{"formula": "trigonal ZnS", "sg": "P3m1, no. 156", "xc": "PBE", "volume per atom [Å^3/atom]": 20.2, "lab value": "ZnS (10-layer polytype, P63mc): volume 19.76 Å³/atom (diffraction)"}
{"formula": "rhombohedral TiCaO3", "sg": "R3m, no. 160", "xc": "MACE-MPA-0 (machine-learned potential)", "volume per atom [Å^3/atom]": 12.0, "lab value": "TiCaO3 (Pnma): volume 11.17 Å³/atom (298 K, diffraction)"}
{"formula": "orthorhombic Al2Ga4P5As", "sg": "Pmm2, no. 25", "xc": "GFN1-xTB (tight binding)", "volume per atom [Å^3/atom]": 22.2}
{"formula": "cubic LiNaO", "sg": "F-43m, no. 216", "xc": "MACE-MPA-0+D3(BJ) (machine-learned potential)", "volume per atom [Å^3/atom]": 11.1}
{"formula": "β-K2SO4-type Ba2SiO4", "xc": "PET-MAD-S 1.6 (machine-learned potential)", "volume per atom [Å^3/atom]": 16.0, "lab value": "volume 15.84 Å³/atom (diffraction)"}
{"formula": "tetragonal Ni2PtCo9", "sg": "P4/mmm, no. 123", "xc": "PBEsol", "volume per atom [Å^3/atom]": 10.8}
{"formula": "BiSbTe2", "sg": "P3m1", "case": "-3.6% biaxial strain in the (0001) plane", "xc": "MACE-MPA-0+D3(BJ) (machine-learned potential)", "volume per atom [Å^3/atom]": 31.7}
{"formula": "4H-SiC", "sg": "P63mc", "xc": "LDA", "volume per atom [Å^3/atom]": 10.1, "lab value": "SiC (24-layer polytype, R3m): volume 10.37 Å³/atom (diffraction)"}
{"formula": "trigonal YAlO3", "sg": "P3m1, no. 156", "case": "at 2 GPa", "xc": "vdW-DF-cx", "volume per atom [Å^3/atom]": 11.5, "lab value": "YAlO3 (P63/mmc) at ambient pressure: volume 12.34 Å³/atom (diffraction)"}
{"formula": "hexagonal WSeTe", "sg": "P-6m2, no. 187", "xc": "SevenNet-l3i5+D3(BJ) (machine-learned potential)", "volume per atom [Å^3/atom]": 22.1}
{"formula": "monoclinic ordered PtGe0.125Si0.875", "sg": "Pm, no. 6", "xc": "PET-OMat-S (machine-learned potential)", "volume per atom [Å^3/atom]": 15.5}
{"formula": "tetragonal InAg", "sg": "P4/mmm, no. 123", "xc": "LDA", "volume per atom [Å^3/atom]": 19.1}
{"formula": "SiO2", "sg": "C2/c", "case": "-2.25% biaxial strain in the (001) plane", "xc": "Vashishta (force field)", "volume per atom [Å^3/atom]": 13.8, "lab value": "unstrained SiO2 (C2/c): volume 17.22 Å³/atom (diffraction)"}
{"formula": "hexagonal MoTiN2", "sg": "P-6m2, no. 187", "xc": "CHGNet 0.3.0 (machine-learned potential)", "volume per atom [Å^3/atom]": 10.0}
{"formula": "InGa2AlP4", "sg": "Amm2", "case": "-1% biaxial strain in the (100) plane", "xc": "MACE-MPA-0 (machine-learned potential)", "volume per atom [Å^3/atom]": 22.0}
{"formula": "trigonal Bi6TeSe5", "sg": "P3m1, no. 156", "case": "(0001) in-plane biaxial strain of -1%", "xc": "PET-OMAD-S+D3(BJ) (machine-learned potential)", "volume per atom [Å^3/atom]": 27.9}
{"formula": "tetragonal SnTiPb2O6", "sg": "P4/mmm, no. 123", "xc": "PBEsol", "volume per atom [Å^3/atom]": 12.8}
{"formula": "monoclinic CoW2AsP2", "sg": "C2/m, no. 12", "xc": "PBE", "volume per atom [Å^3/atom]": 14.6}
{"formula": "B1 CaO", "case": "at 12 GPa", "xc": "PET-OMAD-S (machine-learned potential)", "volume per atom [Å^3/atom]": 12.4, "lab value": "CaO (Fm-3m) at ambient pressure: volume 13.92 Å³/atom (300 K, diffraction)"}
{"formula": "trigonal Ga2InAs2Sb", "sg": "P3m1, no. 156", "xc": "PBE+D3", "volume per atom [Å^3/atom]": 27.5}
{"formula": "monoclinic AlGa2ScO6", "sg": "Cm, no. 8", "case": "(001) in-plane biaxial strain of +4.5%", "xc": "MACE-MPA-0 (machine-learned potential)", "volume per atom [Å^3/atom]": 11.9}
{"formula": "GeSiO4", "sg": "C2", "case": "+3% biaxial strain in the (001) plane", "xc": "PBE", "volume per atom [Å^3/atom]": 17.0}
{"formula": "aragonite-type PbCO3", "case": "(001) in-plane biaxial strain of -1%", "xc": "r2SCAN+rVV10", "volume per atom [Å^3/atom]": 12.8, "lab value": "unstrained PbCO3 (Pnma): volume 13.54 Å³/atom (diffraction)"}
{"formula": "tetragonal ordered Cs0.5Rb0.5GeBr3", "sg": "P4/mmm, no. 123", "xc": "SevenNet-0 (machine-learned potential)", "volume per atom [Å^3/atom]": 34.4}
{"formula": "α-Nb2C", "sg": "Pnma, no. 62", "case": "(001) in-plane biaxial strain of +0.75%", "xc": "PBEsol", "volume per atom [Å^3/atom]": 13.8}
{"formula": "rhombohedral Fe2O3", "sg": "R-3c, no. 167", "xc": "rigid-ion Morse (force field)", "volume per atom [Å^3/atom]": 9.5, "lab value": "volume 10.06 Å³/atom (diffraction)"}
{"formula": "rhombohedral Cd2AsCl", "sg": "R3m, no. 160", "xc": "r2SCAN+D3(BJ)", "volume per atom [Å^3/atom]": 28.8}
{"formula": "trigonal SnP", "sg": "P-3m1, no. 164", "xc": "PBEsol", "volume per atom [Å^3/atom]": 24.7}
{"formula": "NaCl-type MoN", "xc": "PET-MAD-S 1.6 (machine-learned potential)", "volume per atom [Å^3/atom]": 10.1, "lab value": "MoN (P63mc): volume 10.01 Å³/atom (diffraction)"}
{"formula": "zinc-blende ZnSe", "sg": "F-43m, no. 216", "case": "(111) in-plane biaxial strain of +1%", "xc": "PBE", "volume per atom [Å^3/atom]": 23.9, "lab value": "unstrained ZnSe (F-43m): volume 22.55 Å³/atom (diffraction)"}
{"formula": "orthorhombic Zr2YNaO6", "sg": "Amm2, no. 38", "case": "at 1.5 GPa", "xc": "PET-OMat-S (machine-learned potential)", "volume per atom [Å^3/atom]": 14.1}
{"formula": "cubic S", "sg": "Pm-3m, no. 221", "xc": "PET-MAD-S 1.6 (machine-learned potential)", "volume per atom [Å^3/atom]": 17.1, "lab value": "S (Fddd): volume 25.76 Å³/atom (298 K, diffraction)"}